DFT results

PBE run on hexagonal SrFe3Ni6As5 (space group P6_3/mmc) finished: volume = 14.5 Å³ per atom
PBE run on orthorhombic Cs3RbCl4 (space group Cmmm), Cmmm ordered phase, 42% dissimilar pairs finished: formation energy = -1.94 eV per atom
PBE run on yavapaiite-type BaMoP2O8, +0.8% biaxial strain parallel to (001) (remark: doubtful: differences from other cells or methods may come from unequal k-meshes, smearings or other settings) finished: largest spin moment on one atom = 1.565 μB [experiment: unstrained BaMoP2O8 (monoclinic yavapaiite-type, C2/m): ordered moment 1.42 μB (for Mo, 1.5 K, neutron powder diffraction)]
rev-vdW-DF2 run on trigonal Pd3P2S8 (space group P-3m1), -3% [1-100] uniaxial strain finished: hole mass (harmonic mean over directions) = 1.172 m_e, energy relative to the unstrained cell = 1.293 meV/atom, uniaxial stress, positive in tension = -0.602 GPa
PBEsol run on zinc-blende SiGe (space group F-43m), -1.5% biaxial strain in the (001) plane (remark: without LO-TO splitting) finished: highest zone-center phonon frequency = 419 cm⁻¹ [experiment: Si0.5Ge0.5 (diamond-type random alloy, Fd-3m): highest zone-centre phonon 490 cm⁻¹ (film, 300 K, Raman scattering)]
PBEsol run on TaHfW2N4 (space group Cm) finished: formation energy = -1.02 eV per atom
SevenNet-l3i5 (machine-learned potential) run on tetragonal CaAu2Si2 (space group I4/mmm), at the lattice parameters of CaNi2Si2 finished: lowest optical phonon at the zone centre (negative if imaginary) = 92.08 cm⁻¹
HSE06@PBE run on rhombohedral WS2, -0.75% biaxial strain parallel to (0001) finished: calculated smallest direct gap = 2.584 eV [experiment: unstrained WS2 (3R, R3m): smallest direct gap 2.06 eV (77 K, A exciton transition energy, exciton binding not added)]
PBE run on Heusler LuCu2In, pressurized to 5 GPa finished: volume = 16.9 Å³ per atom [experiment: LuCu2In (Fm-3m) at ambient pressure: volume 17.24 Å³/atom (diffraction)]
HSE06@PBE run on SnPtS4 (space group P3m1), -2.4% uniaxial strain along [11-20] finished: calculated smallest direct gap = 2.148 eV
MACE-MPA-0 (machine-learned potential) run on rhombohedral Ru4GeSi3 (space group R3) finished: volume = 13.6 Å³ per atom
CHGNet 0.3.0 (machine-learned potential) run on orthorhombic SnSiO4 (space group Cmmm) finished: volume = 10.2 Å³ per atom
r²SCAN run on orthorhombic SnO (space group Cmce) finished: calculated band gap = 1.61 eV [experiment: SnO (P4/nmm): band gap 0.7 eV (indirect, approximate)]
PBEsol run on Mg3SSe2 (space group Imm2) finished: shear modulus (Hill average) = 16.07 GPa, Young's modulus (Hill average) = 43.64 GPa, Poisson's ratio (Hill average) = 0.358, longitudinal speed of sound in a polycrystal = 4.985 km/s, transverse speed of sound in a polycrystal = 2.344 km/s
r²SCAN run on MoCrO6 (space group Amm2), -0.75% biaxial strain in the (001) plane finished: lattice constant a = 6.794 Å, lattice constant b = 5.745 Å, lattice constant c = 5.778 Å, density = 3.592 g/cm³, mean distance to the nearest neighbour = 1.684 Å, shortest distance from Cr to its first shell of neighbours = 1.591 Å
PBEsol run on hexagonal AgIn (space group P-6m2), -2% [11-20] uniaxial strain finished: volume = 19.9 Å³ per atom
HSE06 run on TiSeTe, 2D sheet finished: calculated smallest direct gap = 1.109 eV
rev-vdW-DF2 run on monoclinic ZnCl2 (space group C2/m) finished: formation energy = -1.24 eV per atom [experiment: ZnCl2 (tetragonal): formation enthalpy -415.1 kJ/mol (298 K)]
r²SCAN run on hexagonal FeB2 (space group P6/mmm), +2.4% [0001] uniaxial strain finished: net magnetic moment = 0.65 μB per atom
GW (G₀W₀@PBE) run on rhombohedral Bi2S3 (space group R-3m) finished: calculated smallest direct gap = 1.094 eV [experiment: Bi2S3 (Pnma): smallest direct gap 1.7 eV (electrodeposited film)]
PBE run on tetragonal Sn5STe4 (space group I4/mmm) finished: volume = 31.4 Å³ per atom
MACE-MPA-0 (machine-learned potential) run on tetragonal KLaHfO4 (space group P4/nmm) finished: bulk modulus = 78 GPa
PBEsol run on tetragonal Ag4PdNiSn2 (space group P-4m2), sheared by +4.5% between the [001] and [110] axes finished: mean distance to the nearest neighbour = 2.712 Å, shortest distance from Ag to its first shell of neighbours = 2.739 Å, longest distance from Ag to its first shell of neighbours = 3.061 Å
GFN1-xTB (tight binding) run on orthorhombic InAl2PAs2 (space group Imm2), -2.4% biaxial strain parallel to (010) finished: energy relative to the unstrained cell = 8.432 meV/atom, mean in-plane stress, positive in tension = -2.390 GPa
PET-MAD-S 1.6 (machine-learned potential) run on tetragonal CoNi4Al5 (space group P4/mmm), -0.5% [100] uniaxial strain finished: volume = 11.6 Å³ per atom
GW (G₀W₀@LDA) run on trigonal YScO3 (space group P3m1) finished: calculated smallest direct gap = 5.993 eV
PBEsol run on HfTiN (space group Cmmm), -3% uniaxial strain along [010] finished: volume = 13.3 Å³ per atom
SevenNet-l3i5 (machine-learned potential) run on PtLiGe2 (space group Pnnm) finished: volume = 16.3 Å³ per atom
r²SCAN run on hexagonal Ca2SSe (space group P-6m2) finished: volume = 30.0 Å³ per atom
revPBE+D3(BJ) run on B7N6P (space group I-4m2), +2.25% biaxial strain in the (001) plane finished: calculated smallest direct gap = 1.198 eV
HSE03 run on trigonal GeTiO4 (space group P321), at the lattice parameters of GeSiO4 finished: calculated smallest direct gap = 5.321 eV
PBEsol run on orthorhombic Al3PAs2 (space group Imm2), +1% [010] uniaxial strain finished: longest distance from Al to its first shell of neighbours = 2.464 Å, mean transverse strain = -0.263 %